Task: estimate the r²SCAN result for KTaO3 (KTO) (Pm-3m, #221) (initialized in the P4mm phase).
Answer: bulk modulus 210 GPa
Measurements on it find a bulk modulus of 235 GPa (cubic perovskite, adiabatic).

Q: What does PET-OMat-S (machine-learned potential) give for ordered YZnAl2Si0.5Ge0.5 (Amm2, #38)?
A: The bulk modulus is 77 GPa.

Task: estimate the GGA-PBEsol result for the magnesium nickel phosphide MgNi2P2 (I4/mmm, #139).
Answer: bulk modulus 147 GPa

Task: estimate the rVV10 result for BiAsTe2S (P2/m, #10).
Answer: bulk modulus 34 GPa

Q: What does GGA-PBEsol give for CoNiGeSi (Pmc21, #26)?
A: The bulk modulus is 182 GPa.

Task: estimate the GGA-PBEsol result for Cd3Zn4S7 (R3m).
Answer: bulk modulus 69 GPa

Task: estimate the GGA-PBEsol result for ScZn3InO6 (R3m).
Answer: bulk modulus 150 GPa

Q: What does HSE06 give for the sodium ruthenium lead oxide NaRuPb2O6 (R3, #146) (remark: doubtful: it relaxed to a cell whose proportions differ from the given one's by over 8%)?
A: The bulk modulus is 74 GPa.

Task: estimate the SevenNet-l3i5 (machine-learned potential) result for the lanthanum copper silicide La2Cu3Si (Pmm2, #25).
Answer: bulk modulus 74 GPa

Q: What does GGA-PBEsol give for the Bi-Pt compound Bi2Pt (Fm-3m, #225)?
A: The bulk modulus is 98 GPa.

Q: What does GGA-PBEsol give for CsRbLi2BrCl3 (Cm)?
A: The bulk modulus is 18 GPa.

Task: estimate the HSE06 result for the Ba-Pd-In-Al compound BaPdInAl (R3m, #160).
Answer: bulk modulus 48 GPa

Q: What does GGA-PBEsol give for ZnNiO2 (Pmmm)?
A: The bulk modulus is 204 GPa.

Q: What does GGA-PBEsol give for the Ca-Zr-Co compound CaZr2Co2 (I4/mmm, #139)?
A: The bulk modulus is 100 GPa.

Q: What does GGA-PBEsol give for B2 YAg?
A: The bulk modulus is 76 GPa.
Measurements on it find a bulk modulus of 70.1 GPa (single crystal, from measured single-crystal elastic constants).

Q: What does SevenNet-l3i5 (machine-learned potential) give for Cu2FeSiS4 (I-42m, #121) (remark: not the ground state)?
A: The bulk modulus is 80 GPa.

Q: What does PET-MAD-S 1.6 (machine-learned potential) give for the Au-Cu-Ag compound AuCu2Ag (Pmmm, #47)?
A: The bulk modulus is 121 GPa.

Q: What does PET-OMat-S (machine-learned potential) give for TaSi4GeC4 (Cm, #8)?
A: The bulk modulus is 160 GPa.

Task: estimate the r²SCAN+rVV10 result for ordered Hf0.5Zr0.5PtSe2Te2 (C2/m, #12).
Answer: bulk modulus 36 GPa

Task: estimate the PET-MAD-S 1.6 (machine-learned potential) result for W2CSi (Imm2, #44).
Answer: bulk modulus 271 GPa

Task: estimate the GGA-PBEsol result for the Ba-In-Ga compound BaInGa3 (I-4m2, #119).
Answer: bulk modulus 51 GPa

Task: estimate the rVV10 result for CaPb2I6 (C2/m).
Answer: bulk modulus 17 GPa

Task: estimate the PET-OMat-S (machine-learned potential) result for the Mn-Co-Pb compound MnCo2Pb (Fm-3m, #225).
Answer: bulk modulus 138 GPa

Task: estimate the GGA-PBEsol result for the rubidium iridium telluride RbIrTe2 (P-3m1, #164).
Answer: bulk modulus 50 GPa